DFT results

Rb4RuO4 (C2/m) | vdW-DF-cx | largest single-site spin moment (m_max) 1.234 Bohr magnetons
K2AuCoO4 (Pm) | HLE17 | largest single-site spin moment (m_max) 1.705 Bohr magnetons
MnFe2Al3 (P4/mmm) | HSE06 hybrid DFT (remark: doubtful: the cells may be in different spin or electronic states, so their differences needn't come from the stated change) | largest single-site spin moment (m_max) 4.238 Bohr magnetons
AlB2-type MnB2 (P6/mmm), +1.12% shear strain between [0001] and [11-20] | r2SCAN meta-GGA (remark: doubtful: the result may have an error that comes from the set-up or the analysis) | largest single-site spin moment (m_max) 2.989 Bohr magnetons [experiment: unstrained MnB2 (P6/mmm): ordered moment 2.6 μB (for Mn, 77 K)]
ilmenite-type MnNiO3 (R-3), -3% biaxial strain in the (0001) plane, other dimensions held | optB88-vdW+U | largest single-site spin moment (m_max) 2.841 Bohr magnetons [experiment: unstrained MnNiO3 (R-3): ordered moment 2.2 μB (for Mn, neutron diffraction)]
CdMn4Se4Te (Cm) | HISS (remark: not the ground state) | largest single-site spin moment (m_max) 4.605 Bohr magnetons
TaV2S6 (R-3) | HSEsol | largest single-site spin moment (m_max) 1.485 Bohr magnetons
TiWS2Te2 (P-6m2), -2% uniaxial strain along [11-20] | optB88-vdW | largest single-site spin moment (m_max) 0.116 Bohr magnetons
K2MnCl4Br2 (I4/mmm), +2.4% biaxial strain in the (001) plane | r2SCAN meta-GGA | largest single-site spin moment (m_max) 3.073 Bohr magnetons | strain energy 1.976 meV per atom | average of the two in-plane principal stresses (tension taken as positive) 0.459 GPa
Mg2VI6 (P-31m) | r2SCAN+D3(BJ)+SOC | largest single-site spin moment (m_max) 2.654 Bohr magnetons | maximum absolute m_orb over all atomic sites 0.014 Bohr magnetons
YCrF6 (R-3) | PBE0 | largest single-site spin moment (m_max) 2.577 Bohr magnetons
1T-MnO2 (P-3m1) | rVV10 | largest single-site spin moment (m_max) 2.621 Bohr magnetons [experiment: MnO2 (rutile, P42/mnm): ordered moment 2.34 μB (for Mn, neutron scattering)]